Formula, Symmetry, Case, Functional, Remark, Result, experiment
GaInSTe2, Cc, "(001) biaxial strain, ε = -0.5%", HSE06, -, calculated VBM–CBM gap 2.13 eV, -
Cd3ZnAu4La2, C222, -, LDA, doubtful: it includes the strain energy of another functional's geometry, ΔE_mix vs. I4/mmm LaAu2Zn2 and I4/mmm LaAu2Cd2 7.011 meV per atom, -
Sn3Ga2La4Ge3, C2, -, BEEF-vdW, doubtful: it includes the strain energy of another functional's geometry, E_form -0.59 eV per atom, -
Rh2MgCaN2, Fmmm, -, MS-B86bl, -, mean density of states in a window of roughly ±0.4 eV centred on EF 0.408 states/eV per atom; ΔE_mix vs. P42/mmc CaRhN and P42/mmc MgRhN 21.92 meV per atom, -
Pb2HfGeO8, Cmm2, -, r²SCAN, -, hole effective mass mh* harmonically averaged over directions 1.829 m0; GH 83.58 GPa; Young's modulus (Voigt–Reuss–Hill average) 218.5 GPa; VRH Poisson's ratio 0.307; polycrystalline longitudinal sound velocity 5.818 km/s, -
CaAu2Sn2, I4/mmm, -, HISS, -, mean density of states in a window of roughly ±0.2 eV centred on EF 0.269 states/eV per atom, -
Ba2Sb2O7, C2/m, -, PBEsol, -, Debye temperature from elastic wave velocities 213.4 K, -
Mn3CrTa2, R-3m, -, SevenNet-0 (machine-learned potential), -, bulk modulus 195 GPa, -
Mo2ZrN3, P-6m2, lattice parameters set to ZrNb2N3 values, r²SCAN, -, mean density of states in a window of roughly ±0.4 eV centred on EF 0.532 states/eV per atom, -
InCu3Au2, P-6m2, -, SOGGA, -, atomic volume 15.2 Å3/atom, -
ZnO, F-43m, "uniaxial strain ∥ [110]: -2.4%, transverse dimensions constant", LDA, without LO-TO splitting, top zone-centre optical mode 427 cm-1, "ZnO (P63mc): highest zone-centre phonon = 552 cm⁻¹ (the silent B1 mode, at 10 K, by inelastic neutron scattering, on a single crystal)"
Pt3Cu, Pmmm, -, r²SCAN, -, E_form -0.08 eV per atom, -
CuPt2W, P4/mmm, -, LAK, -, calculated VBM–CBM gap 0.00 eV, -
CdZn5Te6, P31m, -, PBEsol, -, frequency of the lowest Γ-point optical mode (negative values denote imaginary frequencies) 36.71 cm-1, -
Cd2NaCsAs2, P-3m1, -, TASK, -, calculated VBM–CBM gap 0.79 eV, -
InCuNi, F-43m, -, optB88-vdW, without LO-TO splitting, top zone-centre optical mode 213 cm-1, -
Al2GaP2Sb, Imm2, lattice parameters set to GaAl2P2As values, WC, -, calculated smallest valence-to-conduction band gap at the same k-point 0.742 eV, -
Pd2HfSr, P4/mmm, -, PBEsol, -, E_form -0.61 eV per atom, -
GdScO2, R-3m, -, MS-B86bl, -, maximum site-projected spin moment 6.811 μB, -
ZrTe, P4/nmm, -2.4% biaxial strain in the (001) plane, optB88-vdW, -, mean in-plane stress (negative in compression) -4.890 GPa, -
AgAuSrBa, F-43m, -, r²SCAN, -, E_form -0.48 eV per atom, -
L12 CuAu3, -, -, optB86b-vdW, -, frequency of the lowest Γ-point optical mode (negative values denote imaginary frequencies) 83.02 cm-1, -
KLi2F3, I4/mmm, -, r²SCAN, doubtful, hole effective mass mh* harmonically averaged over directions 2.109 m0, -
IrLiRb2Br6, P-3m1, -, HSE06, -, electron band mass 0.97 m0, -